DFT results

[r2SCAN] RuY₃Mg₇ (P6₃/mmc): a-axis length = 10.20 Å, lattice parameter c = 6.056 Å
[r2SCAN] Pt₃Ti₄ (R3̄), Hf_Ti (site 2 of 3), 1 in every 16 substituted: a-axis length = 12.03 Å, lattice parameter c = 5.359 Å, mean dopant–neighbour distance over the 14 closest atoms = 2.946 Å, change in cell volume per atom = 0.891 %
[r2SCAN] Hf6RuIn2 (P-62m): a-axis length = 8.105 Å, lattice parameter c = 3.356 Å
[r2SCAN] Ca2Ga5Al3 (P-4m2): a-axis length = 4.333 Å, lattice parameter c = 10.79 Å
[r2SCAN] akimotoite (magnesium metasilicate) (R3̄), Fe_Si, 12.5% Fe substitution (remark: doubtful: the run may have ended in a false, metastable or unconverged electronic or spin state): a-axis length = 4.766 Å, lattice parameter c = 13.58 Å, mean dopant–neighbour distance over the 6 closest atoms = 1.919 Å, change in cell volume per atom = 1.625 %
[HSE06] W₂La₂O₉ (P1̄), Hf_La (site 2 of 2), 1 in every 4 substituted: a-axis length = 6.829 Å, unit-cell edge length b = 7.425 Å, lattice parameter c = 7.302 Å, mean dopant–neighbour distance over the 9 closest atoms = 2.474 Å, change in cell volume per atom = -1.506 %
[PBEsol] Bi₂GaIn, (110)-oriented slab, around 13 Å in thickness, indices relative to the ordered structure's axes: a-axis length = 4.374 Å, unit-cell edge length b = 11.69 Å, ⟨dNN⟩ = 2.849 Å, out-of-plane distance between the outermost atoms = 10.86 Å
[PBEsol] Sm₂SbO₂ (I4/mmm): a-axis length = 3.878 Å, lattice parameter c = 13.44 Å, density = 7.469 g/cm^3, ⟨dNN⟩ = 2.507 Å, closest atom–atom distance = 2.253 Å; vs experiment: a = 3.922 Å (single crystal, 293 K, single-crystal X-ray diffraction)
[r2SCAN] Hg₂Cd₂SeTe₃ (Pm): a-axis length = 7.901 Å, unit-cell edge length b = 4.583 Å, lattice parameter c = 7.925 Å
[r2SCAN] silver tetracyanoborate (P4̄3m), Cr_Ag, 1 in every 4 substituted: a-axis length = 5.683 Å, mean dopant–neighbour distance over the 4 closest atoms = 2.038 Å, change in cell volume per atom = -3.160 %
[r2SCAN] CoNbP (Pnma): a-axis length = 6.111 Å, unit-cell edge length b = 3.576 Å, lattice parameter c = 6.916 Å, density = 8.034 g/cm^3, ⟨dNN⟩ = 2.337 Å, closest atom–atom distance = 2.231 Å
[r2SCAN] Nb₇Ta₅ (Cmmm): a-axis length = 6.618 Å, unit-cell edge length b = 19.78 Å, lattice parameter c = 3.304 Å
[r2SCAN] V₂Nb (Fd3̄m), Ti_Nb, 1 in every 8 substituted: a-axis length = 7.117 Å, mean dopant–neighbour distance over the 16 closest atoms = 2.969 Å, change in cell volume per atom = -0.386 %
[PBEsol] Ni₃PtCoFe₃ (P4mm), Li_Ni (next to 4 Fe, 4 Ni and 4 Pt), 1 in every 12 substituted: a-axis length = 3.537 Å, lattice parameter c = 7.280 Å, mean dopant–neighbour distance over the 12 closest atoms = 2.560 Å, change in cell volume per atom = 0.021 %
[r2SCAN] RhRuLa₂Ge₄ (Pm): a-axis length = 4.299 Å, unit-cell edge length b = 4.261 Å, lattice parameter c = 9.200 Å, density = 7.828 g/cm^3, ⟨dNN⟩ = 2.657 Å, avg. distance from Ru to its 4 NNs = 2.447 Å
[r2SCAN] InMgBr₃ (Pnma): a-axis length = 9.635 Å, unit-cell edge length b = 3.955 Å, lattice parameter c = 15.50 Å; vs experiment: a = 9.44, b = 3.954, c = 15.374 Å (diffraction, on the paper's own axes)
[r2SCAN] Pd₂La₂Ca (P4/mbm): a-axis length = 8.072 Å, lattice parameter c = 4.159 Å, density = 6.505 g/cm^3, ⟨dNN⟩ = 3.085 Å, closest atom–atom distance = 2.997 Å
[r2SCAN] AlSc₅Mg₄ (P4/mmm): a-axis length = 3.538 Å, lattice parameter c = 17.88 Å
[r2SCAN] ScCuHfS4 (Imma), As substituting for S (next to 1 Cu, 1 Hf and 2 Sc), 1 in 16: a-axis length = 7.356 Å, unit-cell edge length b = 7.343 Å, lattice parameter c = 10.46 Å, mean dopant–neighbour distance over the 4 closest atoms = 2.567 Å, change in cell volume per atom = 0.764 %
[PBEsol] Zn₂Ni₂Ge, (101̄0)-oriented slab, around 14 Å in thickness, indices relative to the ordered structure's axes: a-axis length = 3.933 Å, unit-cell edge length b = 4.971 Å, ⟨dNN⟩ = 2.375 Å, out-of-plane distance between the outermost atoms = 12.29 Å
[r2SCAN] PbBrI (Pnma), Sb_Pb, 1 in every 8 substituted: a-axis length = 9.175 Å, unit-cell edge length b = 4.460 Å, lattice parameter c = 10.88 Å, mean dopant–neighbour distance over the 8 closest atoms = 3.401 Å, change in cell volume per atom = 3.023 %
[r2SCAN] SnSiGe2 (P-4m2), C substituting for Ge (next to 4 Si), 1 in 16: a-axis length = 4.071 Å, lattice parameter c = 11.49 Å, mean dopant–neighbour distance over the 4 closest atoms = 2.038 Å, change in cell volume per atom = -4.012 %
[r2SCAN] wurtzite indium(III) arsenide, Cu_In, 1 in every 18 substituted: a-axis length = 4.270 Å, lattice parameter c = 7.069 Å, mean dopant–neighbour distance over the 4 closest atoms = 2.399 Å, change in cell volume per atom = -2.017 %
[r2SCAN] ScSi (Pnma): a-axis length = 7.399 Å, unit-cell edge length b = 3.665 Å, lattice parameter c = 5.342 Å
[r2SCAN] MnP-type NiSi (Pnma): a-axis length = 5.130 Å, unit-cell edge length b = 3.328 Å, lattice parameter c = 5.574 Å; vs experiment: a = 5.18, b = 3.34, c = 5.62 Å (diffraction, on the paper's own axes)
[r2SCAN] BaRh4Si4 (I4/m), Ge substituting for Si, 1 in 12: a-axis length = 8.730 Å, lattice parameter c = 4.142 Å, mean dopant–neighbour distance over the 6 closest atoms = 2.483 Å, change in cell volume per atom = 0.676 %
[r2SCAN] Cd6SSe5 (P31m): a-axis length = 7.470 Å, lattice parameter c = 7.032 Å, density = 5.382 g/cm^3, ⟨dNN⟩ = 2.612 Å, avg. distance from Cd to its 4 NNs = 2.640 Å
[r2SCAN] Mn₂ScYCSi₂ (Cm): a-axis length = 10.41 Å, unit-cell edge length b = 3.737 Å, lattice parameter c = 6.765 Å, density = 4.921 g/cm^3, ⟨dNN⟩ = 2.168 Å, lattice angle β of the conventional cell = 126.9 deg
[r2SCAN] VTi₃Hf₂N₆ (Pm), F_N (next to 2 Hf, 2 Ti and 2 V), 1 in every 12 substituted: a-axis length = 4.366 Å, unit-cell edge length b = 4.375 Å, lattice parameter c = 6.929 Å, mean dopant–neighbour distance over the 6 closest atoms = 2.337 Å, change in cell volume per atom = 1.593 %
[r2SCAN] BaAg2GeSeTe3 (P1): a-axis length = 6.804 Å, unit-cell edge length b = 6.936 Å, lattice parameter c = 7.001 Å
[r2SCAN] CaPd6As4 (P-6m2), P substituting for As (9-fold site), 1 in 12: a-axis length = 7.366 Å, lattice parameter c = 3.927 Å, mean dopant–neighbour distance over the 9 closest atoms = 2.530 Å, change in cell volume per atom = -0.814 %
[PBEsol] gamma′-tetracobalt nitride: a-axis length = 3.670 Å; vs experiment: a = 3.738 Å